PET-OMAD-S (machine-learned potential) gives HgPbSe2 [P-3m1] (remark: without LO-TO splitting) a highest-frequency Γ mode without LO–TO splitting of 139 cm⁻¹.

MS0 predicts that Ir12Co2Ru [I4/m] has a net magnetization of 0.26 μB per atom.

LAK gives AlAs3Ga4Sb2 [Imm2] (at p = 0.5 GPa) a theoretical energy band gap of 0.96 eV.

hybrid DFT (HSE06) predicts that C3NTi2V2 [R-3m] has a D(E) averaged from about 0.2 eV below to about 0.2 eV above EF of 0.315 states/eV per atom, a modulus of rigidity (Hill average) of 230.6 GPa, a Hill Young's modulus EH of 557.6 GPa, a C11 of 620.8 GPa, a C12 of 141.8 GPa and a C13 of 187.8 GPa. Measurements on C3NTi2V2 (alloy, Fm-3m) find a Young's modulus of 450 GPa (sound velocity).

PBEsol+DMFT predicts that Cs2I6LiV [P-3m1] has a long-time d-shell moment in the paramagnet (maximum over sites) of 2.175 μ_B and a largest instantaneous d-shell moment m_inst of 2.431 μ_B.

DFT-PBEsol gives Mg5Se4Te [I4/m] an E_form of -1.16 eV/atom.

PET-MAD-S 1.6 (machine-learned potential) gives AlO4W [I4_1/a] a V/N of 10.1 Å^3/atom. In the lab, AlO4W (C2/m) shows a volume of 9.78 Å³/atom (diffraction).

SevenNet-0 (machine-learned potential) gives Au5Ni4 [I4/mmm] (remark: doubtful: it relaxed to a cell whose proportions differ from the given one's by over 8%) a bulk modulus B of 153 GPa.

LAK predicts that γ-lead tetragermanate (+1.2% uniaxial deformation along [100]) (remark: doubtful) has a directional harmonic mean hole mass ⟨1/mh*⟩⁻¹ of 3.130 m_e.

DFT-PBEsol gives BaCo4O8Sr [P-3] (+3% uniaxial deformation along [0001]) a largest local magnetic moment (spin contribution) of 2.040 μ_B, an E(ε) − E(0) of 3.888 meV atom⁻¹ and a σ_uniaxial (tensile > 0) of 3.107 GPa.

hybrid DFT (HSE06) predicts that Na3CrH6 [C2/m] has a V/N of 11.3 Å^3/atom.

r²SCAN+D3(BJ) gives Cl7FeTe [P1] (at p = 4 GPa) (remark: doubtful) a directional harmonic mean hole mass ⟨1/mh*⟩⁻¹ of 1.732 m_e.

MS-B86bl predicts that SnTi3 [Pm-3m] has a D(E) averaged from about 0.2 eV below to about 0.2 eV above EF of 1.290 states/eV per atom.

DFT (r2SCAN) predicts that MgZrS2 [P63/mmc] (on the lattice of MgZrSe2) has a C33 of 141.7 GPa, a C44 of 37.18 GPa, a polycrystalline Poisson's ratio ν (Hill average) of 0.195, an isotropic aggregate VP of 5.602 km s⁻¹, a transverse wave speed cT in a polycrystalline solid of 3.449 km s⁻¹ and a Debye temperature derived from elastic moduli of 415.8 K.

DFT-PBEsol gives CoIrZr2 [R-3m] a C33 of 257.3 GPa, a C44 of 43.69 GPa, a highest Gamma-point phonon wavenumber of the calculated cell of 214.4 cm⁻¹, a largest local magnetic moment (spin contribution) of 1.124 μ_B, a polycrystalline Poisson's ratio ν (Hill average) of 0.379 and an isotropic aggregate VP of 4.768 km s⁻¹.

DFT (r2SCAN) predicts that Co6Cu2IrRu6 [Cm] (uniaxial [001] strain of +1.6%, laterally clamped) (remark: not the ground state) has a ⟨dNN⟩ of 2.593 Å, a shortest Co nearest-neighbour distance of 2.570 Å and a distance from cobalt to the furthest atom in its first coordination sphere of 2.659 Å.

DFT-PBEsol predicts that F6HfTi [Fm-3m] has a theoretical energy band gap of 0.00 eV.

TASK gives BeNaSb [P4/nmm] a theoretical minimum vertical band gap of 1.294 eV.

GW (G0W0 from r²SCAN) predicts that BiN2F5 [Immm] (+3% biaxial strain in the (100) plane, other dimensions held) has a theoretical minimum vertical band gap of 6.748 eV.

DFT-PBEsol gives Li3VTe4 [P-43m] a theoretical minimum vertical band gap of 1.092 eV.

hybrid DFT (HSE06) gives Be4FePb [F-43m] a theoretical energy band gap of 0.00 eV.

DFT (r2SCAN) gives C4TaW2Zr [C2/m] (at p = 3 GPa) a D(E) averaged from about 0.2 eV below to about 0.2 eV above EF of 0.214 states/eV per atom.

DFT (r2SCAN) predicts that C2Sn2TiZr3 [P3m1] has a D(E) averaged from about 0.2 eV below to about 0.2 eV above EF of 0.414 states/eV per atom.

vdW-DF-cx gives MoZn6 [Fm-3m] a bulk modulus B of 113 GPa.